DFT results

With DFT (PBEsol), we obtain for RbClF<sub>2</sub> (space group C2/m) a formation energy of -1.74 eV atom⁻¹.

Calculations on ordered ZnSe<sub>0.25</sub>Te<sub>0.75</sub> (space group P-4m2) with DFT-LDA yield a volume per atom of 25.9 A^3/atom.

With r2SCAN meta-GGA, we obtain for K<sub>2</sub>PdS<sub>2</sub> (space group Immm) a static dielectric constant of 8.7.

With PET-OMat-S (machine-learned potential), we obtain for CeLiGe (space group P6<sub>3</sub>/mmc) a Voigt–Reuss–Hill shear modulus of 39.06 GPa, an E<sub>VRH</sub> of 91.49 GPa, a Poisson's ratio (Hill) of 0.171, an aggregate compressional wave velocity V<sub>P</sub> of 4.205 km/s, a speed of sound (shear waves, polycrystal) of 2.648 km/s and a Debye temperature (elastic) of 310.5 K.

Calculations on Hg4As5P3 (space group P1) with PET-OMat-S (machine-learned potential) yield a bulk modulus B of 43 GPa.

Calculations on InTe (space group R3m) (-3% biaxial strain in the (0001) plane) with rev-vdW-DF2 yield a lowest ω<sub>opt</sub>(Γ) (< 0 if imaginary) of 32.07 cm-1.

With DFT (PBEsol), we obtain for Cd<sub>5</sub>HgSe<sub>4</sub>Te<sub>2</sub> (space group P3m1) (+4.5% uniaxial strain parallel to [11-20]) a ΔE vs. the undeformed cell of 6.703 meV atom⁻¹ and an axial stress under uniaxial loading (tensile positive) of 1.619 GPa.

With HSE06 hybrid DFT, we obtain for ordered In<sub>0.2</sub>Al<sub>0.8</sub>N (space group Imm2) a computed energy gap of 3.41 eV. As measured, In0.2Al0.8N (alloy, P63mc) has a band gap of 4.24 eV (film, along c, 300 K, spectroscopic ellipsometry).